Calculated properties

Crystal, Symmetry, Case, Theory, Remark, Result, expt.
hexagonal InAu₂, "P6₃/mmc, #194", -, MACE-MPA-0 (machine-learned potential), without LO-TO splitting, highest zone-center phonon frequency 135 cm-1, -
monoclinic Ge₂SiN₄, "P2₁/m, #11", -, MACE-MPA-0 (machine-learned potential), -, formation energy -0.46 eV/atom, -
GeSe, -, "sheet, +2.4% uniaxial strain along a shortest lattice vector", PBEsol, -, transverse strain in the plane -1.549 %, -
monoclinic Cd₂TeSe, "Cm, #8", uniaxial strain ε = -3% along [010], PET-MAD-S 1.6 (machine-learned potential), -, volume 31.7 Å³/atom, -
monoclinic VTiHf₂N₄, "P2/m, #10", -, PBEsol, -, density of states within about 0.2 eV of the Fermi level 0.420 states/eV per atom; spin polarisation near the Fermi level -5.97 %; largest spin moment on one atom 0.718 μB, -
orthorhombic In₁₆Ni₄Pt₃Nd₂, "Cmmm, #65", -, PBE, -, lattice constant a 12.17 Å; lattice constant b 20.23 Å; lattice constant c 4.420 Å, -
triclinic NaH₂As₃O₉, "P-1, #2", +1% biaxial strain parallel to (001), PBEsol, -, longest distance from O to its first shell of neighbours 1.869 Å; strain normal to the (001) plane -0.785 %, -
InSb-I, -, -, optB88-vdW, -, Vickers hardness (empirical estimate) 2.785 GPa; longitudinal speed of sound in a polycrystal 3.389 km/s; transverse speed of sound in a polycrystal 1.844 km/s; elastic Debye temperature 185.1 K, "Vickers hardness = 2.2 GPa (sphalerite, 50 g load), longitudinal speed of sound = 3.59 km/s (293 K), transverse speed of sound = 1.91 km/s (293 K), Debye temperature = 200 K (zincblende, 0 K)"
wurtzite BiIn, -, -, PET-OMat-S (machine-learned potential), -, volume 40.3 Å³/atom, BiIn (P4/nmm): volume = 29.88 Å³/atom (diffraction)
trigonal AlGa₅N₆, "P3m1, #156", -, HSE06, -, calculated smallest direct gap 3.478 eV, -
orthorhombic Ge₂SSe, "Pmn2₁, #31", "-1.5% biaxial strain parallel to (010), zero out-of-plane strain", LDA, -, hole mass (harmonic mean over directions) 0.249 m_e, -
Ge4SSe2Te, Cm, -, PBE, -, mean electron effective mass 0.21 m_e, -
InCuSe₂, -, "free-standing 2D crystal, with the lattice vectors of CuInTe₂", PBEsol+D3(BJ), -, ionization energy 5.21 eV, -
SrPbTi2O6, P4/mmm, -2.4% biaxial strain in the (001) plane, r2SCAN, -, volume 11.7 Å³/atom, -
trigonal GaAgCs₂Cl₆, "P-3m1, #164", uniaxial strain ε = +0.8% along [0001], PW91, -, mean electron effective mass 0.76 m_e, -
AgCrS2, R3m, -, PBE0, -, largest spin moment on one atom 2.776 μB, "ordered moment = 2.66 μB (for Cr, at 1.5 K, by neutron diffraction, on a powder)"
In4Ga2Se5S, -, "sheet, -0.75% biaxial strain in its plane", PBEsol, -, "hole mass (harmonic mean over directions) 2.711 m_e; energy relative to the unstrained cell 1.021 meV/atom; mean in-plane stress, positive in tension -0.607 N/m", -
cubic Ni₂₀Ta₃B₆, "Fm-3m, #225", -, PBE, -, lattice constant a 10.57 Å, -
Y2InGaO6, P-6m2, -, PBEsol, -, mean electron effective mass 0.37 m_e, -
orthorhombic Ni₄PtCoFe₂, "Pmm2, #25", -, EAM (force field), -, lowest optical phonon at the zone centre (negative if imaginary) 112.1 cm⁻¹, -
tetragonal ZrTiBa₂O₆, "P4/mmm, #123", -, PBEsol, -, density 6.227 g/cm³; mean distance to the nearest neighbour 2.178 Å; lattice constant a 5.756 Å; lattice constant c 4.103 Å; mean distance from the Ti site to its 6 nearest neighbours 2.000 Å, -
zinc-blende GaN, -, +1.5% biaxial strain parallel to (001), r2SCAN+D4, -, "energy relative to the unstrained cell 4.180 meV/atom; mean in-plane stress, positive in tension 3.899 GPa", -
orthorhombic NiCo₁₁Mo₂Ta₂, "Amm2, #38", -, PBE, -, density of states within about 0.4 eV of the Fermi level 0.900 states/eV per atom; spin polarisation near the Fermi level -6.39 %; largest spin moment on one atom 0.317 μB, -
BaPdAgIn2, I4mm, -, SevenNet-0 (machine-learned potential), -, volume 27.0 Å³/atom, -
tetragonal K₄HF₃, "P4/mmm, #123", -, SevenNet-0 (machine-learned potential), -, elastic constant C44 11.64 GPa, -
rhombohedral AlGaIn₂Se₆, "R3, #146", -, MACE-MPA-0 (machine-learned potential), without LO-TO splitting, highest zone-center phonon frequency 233 cm-1, -
Nb, Im-3m, -, LDA, -, density of states within about 0.2 eV of the Fermi level 1.459 states/eV per atom; mean Fermi velocity 5.805 10⁵ m/s, -
hexagonal MoP, "P6₃/mmc, #194", +3% biaxial strain parallel to (0001), SevenNet-l3i5 (machine-learned potential), without LO-TO splitting, highest zone-center phonon frequency 379 cm-1, "unstrained MoP (P-6m2): highest zone-centre phonon = 409 cm⁻¹ (single crystal, Raman at room temperature)"
tetragonal ZrSiC₂, "P4/mmm, #123", -, SevenNet-l3i5 (machine-learned potential), doubtful: it relaxed to a cell whose proportions differ from the given one's by over 8%, bulk modulus 207 GPa, -
monoclinic Ni₂Ti₂GeSi₃, "Pm, #6", +1% biaxial strain parallel to (001), LDA, -, "density of states within about 0.2 eV of the Fermi level 0.598 states/eV per atom; energy relative to the unstrained cell 1.914 meV/atom; mean in-plane stress, positive in tension 2.196 GPa", -
tetragonal AlPbS₂F, "P4/mmm, #123", -, PBEsol, -, lattice constant a 4.786 Å; lattice constant c 3.752 Å; density 6.130 g/cm³; mean distance to the nearest neighbour 2.316 Å, -
Cs2FeCdSi6N6, Fm-3m, -, PBE, -, volume 28.3 Å³/atom, -